DFT results

wurtzite CdSe (P6₃mc, #186) by revPBE+D3 -> bulk modulus 51 GPa; vs lab value: bulk modulus 53 GPa (wurtzite)
Ca2OsGaO6 (Fm-3m) by GGA-PBEsol (remark: not the ground state) -> bulk modulus 178 GPa
Ca₂In₂O₅ (C2/c, #15) by r2SCAN meta-GGA -> bulk modulus 117 GPa
fcc Cu by GGA-PBE -> bulk modulus 144 GPa; vs lab value: bulk modulus 142 GPa (isothermal)